Simulation summary

Task: estimate the r2SCAN result for monoclinic barium iridate (space group C2/m) (remark: has imaginary modes; without LO-TO splitting).
Answer: ω_max(Γ) 641 1/cm

Q: What does r2SCAN give for Ca₃Ti₂O₇ (space group Cmc2₁) (remark: without LO-TO splitting)?
A: The ω_max(Γ) is 805 1/cm.

Task: estimate the r2SCAN result for TmCuB₅O₁₀ (space group Ibam) (remark: without LO-TO splitting).
Answer: ω_max(Γ) 1468 1/cm

Q: What does r2SCAN+rVV10 give for vacancy-ordered double perovskite K2TiCl6 (space group Fm-3m) (remark: has imaginary modes; without LO-TO splitting)?
A: The ω_max(Γ) is 340 1/cm.

Q: What does r2SCAN give for ScCuSi (space group P-62m) (remark: without LO-TO splitting)?
A: The ω_max(Γ) is 383 1/cm.

Q: What does r2SCAN+U give for Sr₃MnTi₂O₉ (space group P3̄m1) (remark: without LO-TO splitting)?
A: The ω_max(Γ) is 830 1/cm.

Q: What does r2SCAN give for rubidium tellurite (space group C2/m) (remark: has imaginary modes; without LO-TO splitting)?
A: The ω_max(Γ) is 776 1/cm.

Task: estimate the r2SCAN result for Na₅SnP₃ (space group P2₁/c) (remark: without LO-TO splitting).
Answer: ω_max(Γ) 324 1/cm

Task: estimate the r2SCAN+rVV10 result for GaAlSb₂ (space group P4̄m2) (remark: without LO-TO splitting).
Answer: ω_max(Γ) 333 1/cm

Task: estimate the r2SCAN result for AlN (space group P42/mnm) (remark: without LO-TO splitting).
Answer: ω_max(Γ) 834 1/cm
Measurements on AlN (F-43m) find a highest zone-centre phonon of 646 cm⁻¹ (film, infrared spectroscopic ellipsometry).

Q: What does r2SCAN give for CsPdF₃ (space group Pm3̄m) (remark: without LO-TO splitting)?
A: The ω_max(Γ) is 369 1/cm.

Q: What does r2SCAN give for copper(III) oxide (space group R3̄c) (remark: without LO-TO splitting)?
A: The ω_max(Γ) is 591 1/cm.